Relaxed structures from a DFT study of Mn on C's site in SiC (F-43m)

They can include metastable forms and reference structures, such as a clean host or a free molecule. Learned potentials proposed many of the starting structures, and made any amorphous part.

A periodic cell (C35MnSi36, charge -1), relaxed in DD-RSH-CAM with forces of up to 0.31 eV/Å left:
72
Lattice="0 -4.3567 8.7134 8.7134 0 4.3567 -4.3567 8.7134 0" pbc="T T T"
C -1.026 3.21 1.057
Si 0.243 1.931 1.932
Si -2.137 4.317 2.165
Si -0.025 6.545 2.179
Si 2.205 -0.024 2.405
C -1.014 1.064 3.215
C 1.124 3.212 3.195
C -1.086 5.425 3.267
C 3.26 5.463 3.278
C 1.071 7.618 3.267
C 1.089 -1.152 3.376
C 3.328 1.097 3.372
Si 8.481 -0.025 4.334
Si -2.123 2.172 4.32
Si 6.52 2.192 4.346
Si 0.01 4.304 4.313
Si -0.002 -0.008 4.379
Si 4.392 -0.002 4.402
Si 2.194 2.201 4.359
Si 4.347 4.37 4.363
Si -2.171 6.492 4.402
Si 2.13 6.503 4.361
C 1.09 1.123 5.429
C -1.083 3.262 5.432
C 1.061 5.407 5.44
C 3.275 -1.093 5.459
C 5.471 1.093 5.472
C 3.268 3.286 5.463
C -3.282 5.425 5.476
C 5.448 5.435 5.461
C 3.169 7.559 5.458
Si 2.184 0.048 6.502
Si -0.006 2.189 6.536
Si 4.37 2.193 6.537
Si -2.193 4.355 6.529
Si 2.173 4.364 6.547
Si 4.364 6.552 6.545
Si -0.005 -2.183 6.567
Si 4.343 -2.188 6.55
Si 6.541 -0.01 6.554
C 5.438 -1.085 7.637
C 1.081 -0.984 7.561
C -1.107 1.112 7.63
C 3.275 1.113 7.615
C -3.272 3.28 7.648
C 1.077 3.277 7.632
C 5.466 3.267 7.622
C -1.11 5.441 7.626
C 3.263 5.453 7.635
Si 6.528 -2.166 8.727
Si 2.201 -1.962 8.678
Si -0.01 0.021 8.7
Si 4.384 0.052 8.714
Si -2.204 2.175 8.738
Si 2.171 2.186 8.711
Si -0.018 4.378 8.726
Si 4.358 4.357 8.714
Mn 1.693 -3.888 9.187
C 5.406 -3.252 9.79
C 7.612 -1.086 9.826
C 3.316 -0.98 9.8
C 1.076 1.106 9.802
C 5.477 1.127 9.799
C -1.11 3.278 9.808
C 3.256 3.273 9.799
Si 4.319 -2.168 10.889
Si 2.184 0.023 10.892
Si 6.524 0.013 10.903
Si 4.358 2.205 10.902
Si 2.123 4.357 10.86
C 7.513 -3.264 11.922
C 5.42 -1.073 11.984

A periodic cell (C35MnSi36, charge -1), relaxed in DD-RSH-CAM with forces of up to 0.11 eV/Å left:
72
Lattice="0 -4.3567 8.7134 8.7134 0 4.3567 -4.3567 8.7134 0" pbc="T T T"
C -1.063 3.251 1.07
Si 0.075 2.091 2.096
Si -2.164 4.34 2.185
Si -0.005 6.531 2.189
Si 2.269 -0.088 2.432
C 1.113 3.245 3.233
C -1.059 1.07 3.253
C -1.089 5.433 3.276
C 3.26 5.457 3.275
C 1.079 7.622 3.274
C 1.071 -1.137 3.356
C 3.318 1.113 3.351
Si -2.158 2.178 4.346
Si 0 4.33 4.341
Si 4.112 8.62 4.274
Si -0.007 0.001 4.389
Si 4.389 0.003 4.398
Si 2.183 2.2 4.372
Si 6.513 2.194 4.356
Si 4.346 4.367 4.364
Si -2.174 6.502 4.4
Si 2.138 6.504 4.359
C 1.084 1.116 5.435
C -1.087 3.261 5.443
C 1.07 5.421 5.436
C 3.272 -1.086 5.453
C 5.462 1.099 5.468
C 3.264 3.283 5.459
C -3.291 5.437 5.46
C 5.438 5.429 5.465
C 3.187 7.572 5.468
Si 4.361 -2.177 6.533
Si 2.184 0.047 6.505
Si -0.007 2.186 6.54
Si 4.361 2.193 6.539
Si -2.2 4.356 6.49
Si 2.17 4.369 6.539
Si 4.36 6.543 6.54
Si -0.005 -2.181 6.554
Si 6.527 0.001 6.551
C 5.442 -1.085 7.632
C 1.068 -1.002 7.575
C -1.103 1.106 7.628
C 3.27 1.107 7.619
C -3.288 3.246 7.608
C 1.079 3.271 7.625
C 5.452 3.268 7.631
C -1.087 5.459 7.605
C 3.258 5.452 7.628
Si 2.277 -1.92 8.615
Si 6.532 -2.168 8.722
Si -0.007 0.032 8.713
Si 4.385 0.047 8.707
Si -2.208 2.139 8.733
Si 2.169 2.18 8.714
Si 0.033 4.374 8.723
Si 4.348 4.36 8.713
Mn 1.845 -4.023 9.041
C 5.426 -3.248 9.8
C 7.611 -1.086 9.822
C 3.315 -1 9.819
C 1.085 1.096 9.808
C 5.462 1.113 9.799
C -1.079 3.252 9.821
C 3.251 3.27 9.797
Si 4.341 -2.169 10.892
Si 2.182 0.026 10.897
Si 6.521 0.015 10.898
Si 4.349 2.182 10.881
Si 2.134 4.355 10.865
C 7.539 -3.252 11.939
C 5.43 -1.073 11.984

A periodic cell (C35MnSi36, charge +4, net moment 1 μB), relaxed in DD-RSH-CAM with forces of up to 0.15 eV/Å left:
72
Lattice="0 -4.3567 8.7134 8.7134 0 4.3567 -4.3567 8.7134 0" pbc="T T T"
C -1.088 3.272 1.079
Si -2.21 4.371 2.206
Si 2.168 4.397 2.185
Si 0.011 6.529 2.212
Si -0.165 2.347 2.342
Si 2.302 -0.098 2.445
C 1.059 -1.099 3.309
C -1.084 1.083 3.269
C 3.292 1.13 3.32
C 1.102 3.274 3.262
C -1.105 5.457 3.273
C 3.249 5.454 3.284
C 1.075 7.638 3.276
Si 4.083 8.589 4.24
Si -0.006 0.015 4.395
Si 4.382 0.01 4.402
Si 2.174 2.202 4.392
Si 6.5 2.193 4.365
Si 4.335 4.35 4.358
Si -0.017 4.38 4.374
Si -2.179 6.53 4.39
Si 2.134 6.514 4.361
C 1.081 1.112 5.447
C -1.089 3.26 5.436
C -3.29 5.453 5.442
C 3.26 -1.079 5.461
C 5.447 1.109 5.467
C 3.259 3.28 5.455
C 1.064 5.44 5.467
C 5.425 5.434 5.457
C 3.205 7.602 5.477
Si -2.185 4.361 6.424
Si -0.007 -2.167 6.534
Si 4.38 -2.13 6.533
Si 6.509 0.018 6.547
Si 2.185 0.052 6.521
Si -0.001 2.185 6.543
Si 4.347 2.196 6.544
Si 2.185 4.366 6.538
Si 4.342 6.532 6.542
C 5.442 -1.071 7.644
C 1.071 -1.042 7.608
C -1.085 1.082 7.621
C 3.267 1.104 7.632
C -3.283 3.264 7.632
C 1.099 3.266 7.617
C 5.436 3.274 7.635
C -1.102 5.44 7.633
C 3.26 5.457 7.625
Si 2.308 -1.909 8.612
Si 6.548 -2.158 8.714
Si 0.003 0.027 8.724
Si 4.383 0.052 8.713
Si -2.184 2.059 8.72
Si 2.183 2.186 8.715
Si 6.506 2.197 8.729
Si 0.118 4.364 8.708
Si 4.334 4.364 8.708
Mn -2.387 4.556 8.904
C 5.445 -3.24 9.803
C 7.622 -1.081 9.812
C 3.293 -1.024 9.834
C 1.075 1.114 9.806
C 5.451 1.107 9.822
C -1.107 3.29 9.784
C 3.257 3.28 9.809
Si 4.366 -2.158 10.9
Si 6.531 -0.003 10.894
Si 4.314 2.165 10.879
Si 2.147 4.359 10.872
C 7.574 -3.236 11.965
C 5.438 -1.076 11.987

A periodic cell (C35MnSi36, charge +4, net moment 5 μB), relaxed in DD-RSH-CAM:
72
Lattice="0 -4.3567 8.7134 8.7134 0 4.3567 -4.3567 8.7134 0" pbc="T T T"
C -1.077 3.262 1.074
Si -0.045 2.227 2.225
Si -2.184 4.349 2.199
Si 2.166 4.391 2.191
Si 0.014 6.514 2.209
Si 2.361 -0.175 2.555
C 1.053 -1.123 3.334
C -1.075 1.08 3.266
C 3.306 1.134 3.332
C 1.108 3.262 3.256
C -1.096 5.443 3.276
C 3.255 5.454 3.282
C 1.081 7.632 3.275
Si 3.979 8.526 4.172
Si -0.018 0.015 4.396
Si 4.404 0.007 4.41
Si -2.182 2.197 4.355
Si 2.176 2.213 4.391
Si 6.502 2.204 4.369
Si -0.011 4.348 4.355
Si 4.338 4.357 4.367
Si -2.171 6.496 4.404
Si 2.126 6.491 4.357
C 1.073 1.122 5.441
C -1.092 3.267 5.447
C 3.264 -1.079 5.451
C 5.454 1.11 5.472
C 3.261 3.285 5.462
C -3.294 5.447 5.455
C 1.073 5.428 5.455
C 5.433 5.434 5.465
C 3.205 7.588 5.488
Si -2.197 4.358 6.449
Si -0.018 -2.164 6.52
Si 4.386 -2.143 6.515
Si 2.188 0.07 6.492
Si -0.01 2.193 6.546
Si 4.353 2.201 6.545
Si 2.182 4.364 6.545
Si 6.514 0.018 6.559
Si 4.347 6.513 6.551
C 5.438 -1.075 7.64
C 1.051 -1.02 7.584
C -1.1 1.104 7.63
C 3.263 1.106 7.625
C -3.297 3.284 7.643
C 1.083 3.273 7.625
C 5.443 3.274 7.633
C -1.106 5.473 7.633
C 3.256 5.454 7.636
Si 2.381 -1.785 8.506
Si 6.542 -2.156 8.717
Si -0.015 0.035 8.724
Si 4.396 0.067 8.705
Si -2.2 2.092 8.732
Si 2.174 2.186 8.713
Si 0.085 4.372 8.717
Si 4.34 4.356 8.707
Mn 1.867 -4.034 9.022
C 5.435 -3.237 9.801
C 7.608 -1.073 9.817
C 3.303 -1.018 9.836
C 1.079 1.105 9.803
C 5.459 1.121 9.822
C -1.11 3.288 9.826
C 3.252 3.277 9.803
Si 4.373 -2.154 10.905
Si 6.524 0.009 10.905
Si 4.315 2.16 10.866
Si 2.132 4.354 10.853
C 7.558 -3.227 11.949
C 5.433 -1.069 11.993

A periodic cell (C35MnSi36, charge +3, net moment 2 μB), relaxed in DD-RSH-CAM with forces of up to 0.11 eV/Å left:
72
Lattice="0 -4.3567 8.7134 8.7134 0 4.3567 -4.3567 8.7134 0" pbc="T T T"
C -1.158 3.304 1.053
Mn 1.946 1.962 1.94
Si -0.265 2.255 2.234
Si -2.236 4.384 2.173
Si 0.003 6.519 2.17
Si 2.242 -0.246 2.271
C 1.093 3.257 3.219
C -1.106 5.441 3.246
C 1.076 7.632 3.248
C 1.042 -1.147 3.294
C -1.164 1.074 3.283
C 3.252 1.082 3.251
C 3.262 5.473 3.265
Si -0.028 0 4.349
Si 6.494 2.185 4.342
Si -0.04 4.369 4.346
Si 4.337 4.367 4.347
Si 2.16 6.55 4.342
Si 4.351 -0.019 4.357
Si 2.163 2.195 4.444
Si -2.196 6.502 4.371
C 3.244 -1.09 5.424
C 1.057 1.101 5.426
C 5.416 1.096 5.427
C -1.106 3.262 5.425
C 3.259 3.283 5.443
C -3.293 5.436 5.44
C 1.092 5.439 5.405
C 5.414 5.457 5.428
C 3.261 7.649 5.454
Si -0.029 -2.168 6.49
Si 2.166 0.03 6.491
Si 6.486 0.003 6.521
Si -0.024 2.188 6.53
Si 4.342 2.186 6.528
Si -2.196 4.357 6.503
Si 2.159 4.365 6.529
Si 0.004 6.542 6.487
Si 4.323 6.515 6.526
C 1.043 -1.044 7.547
C 5.418 -1.093 7.609
C -1.111 1.093 7.604
C 3.24 1.098 7.603
C -3.263 3.291 7.629
C 1.067 3.275 7.606
C 5.419 3.274 7.614
C -1.077 5.431 7.565
C 3.238 5.448 7.61
Si 2.23 -2.074 8.453
Si 6.523 -2.171 8.689
Si -0.024 0.015 8.689
Si 4.344 0.027 8.671
Si -2.198 2.16 8.696
Si 2.163 2.199 8.688
Si 6.479 2.192 8.723
Si -0.006 4.359 8.698
Si 4.329 4.362 8.699
C 5.447 -3.269 9.785
C 3.248 -1.085 9.787
C 7.592 -1.081 9.781
C 1.074 1.098 9.772
C 5.405 1.094 9.809
C -1.079 3.224 9.767
C 3.249 3.273 9.791
Si 4.444 -2.169 10.876
Si 6.519 0.012 10.875
Si 2.173 0.118 10.874
Si 4.336 2.196 10.875
Si 2.172 4.354 10.875
C 7.618 -3.237 11.981
C 5.432 -1.071 11.973
Si 4.275 4.307 12.996

A periodic cell (C35MnSi36, charge +3, net moment 4 μB), relaxed in DD-RSH-CAM:
72
Lattice="0 -4.3567 8.7134 8.7134 0 4.3567 -4.3567 8.7134 0" pbc="T T T"
C -1.167 3.31 1.058
Mn 1.866 1.951 1.854
Si -2.241 4.394 2.175
Si 0.019 6.508 2.176
Si 2.328 -0.317 2.342
Si -0.321 2.282 2.301
C 3.242 1.083 3.245
C 1.036 -1.134 3.294
C -1.195 1.068 3.311
C 1.059 3.278 3.25
C -1.11 5.451 3.252
C 3.262 5.469 3.264
C 1.08 7.632 3.251
Si 6.496 2.187 4.341
Si 4.337 4.364 4.345
Si 2.173 6.551 4.341
Si -0.04 0.007 4.361
Si 4.365 -0.017 4.363
Si 2.151 2.194 4.422
Si -0.039 4.373 4.357
Si -2.191 6.499 4.387
C 3.25 -1.084 5.426
C 1.052 1.102 5.423
C 5.418 1.102 5.429
C -1.113 3.261 5.428
C 3.256 3.277 5.432
C -3.295 5.436 5.444
C 1.104 5.449 5.401
C 5.409 5.463 5.427
C 3.266 7.66 5.452
Si -0.032 -2.168 6.494
Si 2.166 0.038 6.489
Si 6.486 0.002 6.524
Si -0.029 2.186 6.529
Si 4.338 2.192 6.527
Si -2.192 4.347 6.501
Si 2.163 4.363 6.521
Si 0.027 6.542 6.475
Si 4.318 6.521 6.521
C 1.049 -1.047 7.544
C -1.042 5.42 7.528
C 5.421 -1.093 7.604
C -1.112 1.086 7.607
C 3.244 1.1 7.601
C -3.266 3.294 7.634
C 1.073 3.27 7.601
C 5.417 3.279 7.615
C 3.241 5.448 7.607
Si 2.286 -2.083 8.388
Si 6.522 -2.171 8.685
Si -0.022 0.007 8.692
Si 4.347 0.025 8.671
Si -2.201 2.157 8.692
Si 2.168 2.197 8.687
Si 6.462 2.193 8.74
Si 0.008 4.36 8.687
Si 4.326 4.362 8.699
C 5.446 -3.271 9.78
C 3.257 -1.083 9.771
C 7.589 -1.085 9.783
C 1.075 1.095 9.768
C 5.397 1.094 9.818
C -1.074 3.227 9.76
C 3.249 3.274 9.794
Si 4.43 -2.172 10.864
Si 6.514 0.008 10.876
Si 2.17 0.105 10.874
Si 4.334 2.197 10.881
Si 2.174 4.356 10.877
C 7.618 -3.237 11.983
C 5.424 -1.078 11.969
Si 4.302 4.337 13.018

A periodic cell (C35MnSi36, charge -1, net moment 2 μB), relaxed in DD-RSH-CAM with forces of up to 0.11 eV/Å left:
72
Lattice="0 -4.3567 8.7134 8.7134 0 4.3567 -4.3567 8.7134 0" pbc="T T T"
C -1.054 3.243 1.072
Si 0.104 2.053 2.069
Si -2.155 4.335 2.174
Si 2.183 4.383 2.189
Si -0.009 6.518 2.191
Si 2.294 -0.057 2.456
C -1.055 1.072 3.248
C 1.116 3.243 3.234
C 1.076 -1.138 3.343
C -1.09 5.422 3.274
C 3.261 5.452 3.28
C 1.082 7.618 3.274
C 3.342 1.116 3.378
Si 4.027 8.593 4.225
Si -2.15 2.169 4.342
Si 0.004 4.33 4.341
Si -0.008 0.007 4.376
Si 4.401 0.002 4.413
Si 2.188 2.203 4.375
Si 6.525 2.194 4.357
Si 4.347 4.364 4.366
Si -2.167 6.492 4.392
Si 2.139 6.489 4.364
C 1.084 1.117 5.432
C -1.087 3.26 5.439
C 1.065 5.418 5.443
C 3.27 -1.089 5.452
C 5.478 1.095 5.47
C 3.269 3.281 5.465
C -3.287 5.431 5.46
C 5.441 5.429 5.459
C 3.188 7.553 5.479
Si -0.012 -2.178 6.532
Si 2.185 0.05 6.498
Si -0.008 2.184 6.537
Si 4.367 2.185 6.537
Si -2.186 4.356 6.495
Si 2.174 4.367 6.543
Si -0.002 6.531 6.531
Si 4.359 6.522 6.544
Si 6.541 0.005 6.556
C 5.442 -1.086 7.631
C 1.071 -1.014 7.571
C -1.098 1.102 7.626
C 3.268 1.105 7.617
C -3.279 3.252 7.622
C 1.072 3.276 7.631
C 5.462 3.265 7.627
C 3.262 5.449 7.63
C -1.112 5.464 7.614
Si 2.321 -1.874 8.613
Si 6.529 -2.175 8.719
Si -0.011 0.025 8.718
Si 4.396 0.063 8.711
Si -2.19 2.139 8.733
Si 2.171 2.178 8.714
Si -0.005 4.378 8.728
Si 4.351 4.356 8.709
Mn 1.713 -3.91 9.117
C 5.41 -3.252 9.79
C 7.613 -1.084 9.813
C 3.334 -0.981 9.831
C 1.088 1.094 9.808
C 5.466 1.121 9.803
C -1.097 3.252 9.829
C 3.257 3.27 9.794
Si 2.128 4.354 10.845
Si 4.343 -2.172 10.895
Si 6.528 0.016 10.897
Si 4.34 2.177 10.885
C 7.52 -3.244 11.898
C 5.436 -1.074 11.986
